Calculations on O$_{11}$Sb$_4$Ta$_2$ [#2] with mBJ yield a hole effective mass m$_h$* harmonically averaged over directions of 2.622 m₀. Calculations on La (lanthanum metal) [#176] with DFT (LDA) yield a volume of 33 Å3/atom. In experiments on La (Fm-3m), the volume is 37.30 Å³/atom (diffraction). With HSEsol, we obtain for Mo$_2$Se$_4$Te$_2$W [#156] a theoretical band gap of 0.9 eV. Calculations on InAl5P3Sb3 [P3m1] (-1.6% biaxial strain in the (0001) plane) with DFT-r2SCAN yield a volume of 25 Å3/atom. Calculations on C$_6$H$_{18}$B$_3$Cl$_6$N$_3$Si$_3$ [#161] with rVV10 yield a volume of 13 Å3/atom. Measurements on it find a volume of 13.68 Å³/atom (diffraction). Calculations on Na2LiSbSe4 [I-4] with WC (remark: doubtful: it relaxed to a cell whose proportions differ from the given one's by over 8%) yield an effective mass of electrons of 0.71 m₀. Calculations on Mg4Pd3Cd [R-3m] with optB88-vdW yield a DOS within ~0.2 eV of E$_F$ of 0.349 states/eV per atom. With GLLB-SC, we obtain for PbS$_2$Zn [#156] (at 2 GPa) a hole effective mass m$_h$* harmonically averaged over directions of 0.613 m₀. With DFT-PBEsol, we obtain for Ba$_2$CrNbO$_6$ [#225] (+1.6% uniaxial strain along [111], other dimensions held) (remark: not the ground state; doubtful) a hole effective mass m$_h$* harmonically averaged over directions of 2.808 m₀. Calculations on GeMg$_3$O$_8$Sn$_4$ [#6] (at 3 GPa) with rev-vdW-DF2 yield a maximum first-shell Mg–neighbour separation r$_{max}$ of 2.163 Å and a ΔV/V$_0$ of -6.065 %. Calculations on LaCN2Cl [P21/m] with DFT (LDA) (remark: doubtful) yield a hole effective mass m$_h$* harmonically averaged over directions of 0.854 m₀. Calculations on Al$_8$As$_4$GaInP$_6$ [#6] with DFT-r2SCAN yield a density of 3.363 g/cm^3, a mean NN distance of 2.394 Å, a cell parameter a of 6.850 Å, a b of 3.959 Å, a lattice constant c of 16.29 Å and a cell angle beta (conventional cell) of 98.04 degrees.